DFT results

orthorhombic Ag5Cl2PS4 (Amm2, no. 38) was studied in r2SCAN (remark: doubtful), where its hole effective mass (harmonic mean over directions) equals 1.386 mₑ.
tetragonal Bi2IS4Sc (P4/mmm, no. 123) was studied in r2SCAN, where its electronic density of states near the Fermi level (within about 0.2 eV) equals 0.099 states/eV per atom.
trigonal platinum disulfide (P-3m1, no. 164) was studied in MACE-MPA-0+D3(BJ) (machine-learned potential) (remark: doubtful: it relaxed to a cell whose proportions differ from the given one's by over 8%), where its elastic tensor component C44 equals 16.37 GPa and its Poisson's ratio (Voigt–Reuss–Hill average) equals 0.274.
Within LDA, Nb3CO2 (P-3m1) (remark: doubtful: it includes the strain energy of another functional's geometry) is found to have a formation energy per atom of -1.53 eV atom⁻¹.
Within PBEsol, trigonal Au5Pd3Sn8 (P-3m1, no. 164) is found to have a formation energy per atom of -0.34 eV atom⁻¹.
monoclinic Mo4Se3Te5 (Pm, no. 6) ((001) in-plane biaxial strain of -2%) was studied in rev-vdW-DF2, where its d_max from Mo to its first coordination shell equals 2.720 Å and its strain perpendicular to the (001) plane equals 1.064 %.
Within PBE, tetragonal sodium lanthanum tungstate (I-4, no. 82) is found to have an average volume per atom of 14.4 Å³/atom.
Within r2SCAN, tetragonal Cu6TaW (P4/mmm, no. 123) is found to have an electronic density of states near the Fermi level (within about 0.2 eV) of 0.524 states/eV per atom.
tetragonal Ge2NiTa (I4/mmm, no. 139) was studied in PBEsol, where its electronic density of states near the Fermi level (within about 0.2 eV) equals 0.838 states/eV per atom and its mean Fermi speed equals 2.736 10⁵ m/s.
trigonal CaMg2Sb2 (P-3m1, no. 164) was studied in r2SCAN, where its G_Hill equals 29.48 GPa, its aggregate Young's modulus Y (VRH) equals 72.21 GPa, its elastic tensor component C11 equals 87.08 GPa, its elastic tensor component C12 equals 29.39 GPa and its elastic tensor component C13 equals 21.84 GPa.
In the lab, unstrained CdGa2O4 (Fd-3m) shows a band gap of 3.5 eV (powder, diffuse reflectance). Within HSE06@PBE, spinel cadmium gallate ((001) in-plane biaxial strain of +1%) is found to have a calculated lowest direct bandgap of 3.266 eV.
Within rev-vdW-DF2, trigonal Ge2SbTe5V (P3m1, no. 156) (uniaxial strain ∥ [11-20]: +1%, transverse dimensions constant) is found to have an average nearest-neighbor distance of 2.873 Å, a shortest Ge–X distance (X in the first shell) of 2.882 Å and a d_max from Ge to its first coordination shell of 3.103 Å.
orthorhombic AsGaIn2Y2 (Amm2, no. 38) (P = 1.5 GPa) was studied in PBE, where its a-axis lattice constant equals 5.987 Å, its lattice parameter b equals 4.435 Å, its unit-cell parameter c equals 10.36 Å, its volumetric mass density equals 6.664 g cm⁻³, its average nearest-neighbor distance equals 2.949 Å and its shortest As–X distance (X in the first shell) equals 2.953 Å.
tetragonal Pd2Si2Y (I4/mmm, no. 139) was studied in LDA, where its average volume per atom equals 16.3 Å³/atom.
Within PBEsol, a nanosheet of HfSTe is found to have an average nearest-neighbor distance of 2.647 Å, a thickness between the outermost atoms of 3.388 Å, an a-axis lattice constant of 3.642 Å and an average of the 6 shortest interatomic distances from the Hf site of 2.711 Å.
Within PET-OMat-S (machine-learned potential), trigonal In4P3Sb (P3m1, no. 156) (keeping the In4As3Sb lattice) is found to have an elastic tensor component C44 of 22.01 GPa.
Measurements on LiRb2S4V (Fddd) find a volume of 27.53 Å³/atom (diffraction). orthorhombic LiRb2S4V (Fddd, no. 70) was studied in r2SCAN, where its average volume per atom equals 28.2 Å³/atom.
Within PBEsol, trigonal Cl6LiRb2Rh (P-3m1, no. 164) is found to have an a-axis lattice constant of 6.923 Å, a unit-cell parameter c of 6.035 Å, a volumetric mass density of 3.271 g cm⁻³ and an average nearest-neighbor distance of 2.568 Å.
Experimentally, Ni2MnGa (Fm-3m) has a bulk modulus of 133 GPa. Within PBEsol, Ni2MnGa (Fm-3m) is found to have a bulk elastic modulus of 183 GPa.
Experimentally, K6O7Si2 (P21/c) at ambient pressure has a volume of 17.05 Å³/atom (diffraction). monoclinic K6O7Si2 (P2_1/c, no. 14) (P = 8 GPa) was studied in PBE, where its average volume per atom equals 15.4 Å³/atom.
trigonal FeMnNi2 (P3m1, no. 156) (keeping the FePtNi2 lattice) was studied in r2SCAN, where its electronic density of states near the Fermi level (within about 0.2 eV) equals 0.722 states/eV per atom, its mean Fermi speed equals 3.463 10⁵ m/s, its degree of spin polarisation around EF equals -56.97 % and its maximum local spin moment equals 3.642 Bohr magnetons.
Within LDA, hexagonal Al4IKO6 (P6/mmm, no. 191) is found to have a lowest zone-centre optic mode frequency (negative when imaginary) of -91.18 cm^-1.
Within LDA, rhombohedral InSbSe2Te (R3m, no. 160) (keeping the BiSbSe2Te lattice) is found to have a lowest zone-centre optic mode frequency (negative when imaginary) of 40.99 cm^-1.
Within GW (G₀W₀@LDA), tetragonal C2GeSi (P-4m2, no. 115) ((001) in-plane biaxial strain of -0.75%) is found to have a calculated energy gap of 2.31 eV.